Simulation summary

Within optB86b-vdW, hexagonal In₂Se₃ (indium(III) selenide) in P6₃mc, hexagonal is found to have a ρ_calc of 6.05 g/cm3 and an energy above the lowest-energy combination of other phases of 5 meV per atom. In experiments on In2Se3 (orthorhombic), the density is 5.67 g/cm³.

Within r2SCAN+rVV10, monoclinic Ge1 Li2 Se2 in P2₁/m, monoclinic is found to have an incompressibility of 30 GPa.

Within r2SCAN, tetragonal As1 Cu1 Ga2 Se2 in I4̄m2, tetragonal is found to have a magnetization M of 0.0 μB per atom.

MnBe6C2N2 in R-3m was studied in r2SCAN, where its formation energy per atom equals -0.5 eV/atom.

hexagonal Al1 Ga3 N4 in P6₃mc, hexagonal was studied in r2SCAN, where its incompressibility equals 201 GPa.

ThCr2Si2-type LaNi₂As₂ was studied in r2SCAN, where its ħω_p (minimum over directions) equals 4.04 eV, its plasma frequency maximized over polarization directions equals 4.65 eV, its plasma frequency along the a axis equals 4.04 eV, its b-axis plasma frequency equals 4.04 eV, its intraband plasma frequency for c-axis polarisation equals 4.65 eV and its RMS Fermi velocity vF,rms equals 4.94 10⁵ m/s.

Within r2SCAN, rhombohedral B3 Be1 N1 Zr3 in R3m, rhombohedral (spin-orbit: if heavy) is found to have a lowest principal value of ρe-ph at 300 K from r2SCAN with any correction for spin-orbit interaction of 13.05 uOhm cm, a maximum-to-minimum directional resistivity ratio from r2SCAN with any spin-orbit coupling correction of 1.41, a phonon contribution to the resistivity at 77 K from Ziman's formula with the r2SCAN functional and any spin-orbit coupling (SOC) correction of 0.90 uOhm cm, a phonon-limited TCR at 300 K (r2SCAN, including any SOC correction) of 0.489 % per K, an electron mean free time in the Drude model at 300 K of 26.1 fs and a Drude plasma frequency calculated with r2SCAN of 3.40 eV.

Mg3AlO2 in P63/mmc was studied in r2SCAN, where its magnetization M equals 0.0 μB per atom.

tetragonal Be1 S2 Zn1 in I4̄2d, tetragonal was studied in r2SCAN+rVV10, where its ρ_calc equals 3.45 g/cm3, its energy above the lowest-energy combination of other phases equals 11 meV per atom and its atomisation energy per atom equals 4.03 eV/atom.

Within r2SCAN, phenacite (beryllium silicate) is found to have a V/N of 9 Å^3/atom. In experiments on it, the volume is 8.85 Å³/atom (diffraction).

Within r2SCAN+rVV10, from the optical spectrum, trigonal La2 Mg1 S3 in P3̄m1, trigonal is found to have a free-carrier plasma energy of 3.25 eV.

Within r2SCAN, CeHf3Zr4O16 in I-4m2 is found to have a formation energy per atom of -3.7 eV/atom.

Within r2SCAN, tetragonal Al4 Ti1 in I4/m, tetragonal is found to have a ρ_calc of 3.26 g/cm3, an energy above the lowest-energy combination of other phases of 120 meV per atom, an atomisation energy per atom of 4.04 eV/atom and a DOS at the Fermi level of 0.65 per eV per atom.

Within r2SCAN+U, Ag2Cu9AuO6 in P-3m1 is found to have a G of 7 GPa and an elastic modulus (E) of 20 GPa.

Within r2SCAN, ilmenite-type calcium stannate is found to have a G of 61 GPa and an elastic modulus (E) of 160 GPa. In the lab, CaSnO3 (Pnma) shows a shear modulus of 89.3 GPa (powder, ultrasonic interferometry).

Within r2SCAN, monoclinic Hf1 N4 Sn1 Zn2 in Pc, monoclinic is found to have a V/N of 13 Å^3/atom.

cubic Al2 K8 O7 in Pa3̄, cubic was studied in r2SCAN, where its V/N equals 18 Å^3/atom.

rhombohedral K1 Sb1 Te2 in R3m, rhombohedral (temperature: 300) was studied in Boltzmann equation in PET-MAD, on a structure that the potential relaxed and DFT didn't, where its mean frequency-normalised phonon linewidth at 300 K from MLIP-based Boltzmann transport equals 14.31 %.

tetragonal Al1 Ge1 In1 Sb4 Zn1 in I4̄, tetragonal was studied in HSE06, where its magnetization M equals 0.0 μB per atom.

Within r2SCAN+rVV10 with the gap of HSE06, with independent particles, orthorhombic Cd2 Hg3 P12 Zn1 in C222₁, orthorhombic is found to have a film k at 365 nm of 2.20 and a film n at 365 nm of 3.89.

CuSc2PS2 in R3m was studied in r2SCAN, where its formation energy per atom equals -1.6 eV/atom.

tetragonal As4 B5 P1 in I4̄m2, tetragonal (temperature: 300) was studied in Boltzmann equation in r2SCAN, where its mean fractional phonon linewidth at T = 300 K from r²SCAN Boltzmann transport calculations equals 0.07 % and its coherence fraction κC/(κP + κC) at 300 K from r2SCAN BTE calculations equals 0.03 %.

hexagonal MoTe₂ (molybdenum ditelluride) in P6₃/mmc, hexagonal was studied in r2SCAN+rVV10, where its lattice thermal conductivity along the most conductive direction at 300 K (BTE, r2SCAN) equals 26.17 W/mK.

Within r2SCAN, cubic Cd2 In3 in I4̄3d, cubic is found to have a ρ_calc of 6.88 g/cm3, an atomisation energy per atom of 1.76 eV/atom and a DOS at the Fermi level of 0.45 per eV per atom.